Calculated properties

compound	method	mean atomic volume [Å3/atom]	experimental value
B1 LaP	RPBE	28.5	volume 27.18 Å³/atom (diffraction)